Calculated properties

Formula; Symmetry; Theory; Calculated bandgap [eV]; measured
YBi2FeO6; R3; hybrid DFT (HSE06); 3.60; -
KRb2Cs3As2; P3m1; r²SCAN+rVV10; 0.20; -
C6H6CoNO3P; P-1; hybrid DFT (HSE06); 3.96; -
RaSeO3; P21/m; hybrid DFT (HSE06); 5.40; -
C20H15OPS2; P-1; hybrid DFT (HSE06); 2.93; -
GaNiLa3S7; P63; hybrid DFT (HSE06); 2.93; -
black P; Cmce; hybrid DFT (HSE06); 0.40; band gap 0.33 eV (black phosphorus (orthorhombic), 4.4 K, scanning tunneling spectroscopy)
Pb2(SO4)F2; C2/c; hybrid DFT (HSE06); 5.05; -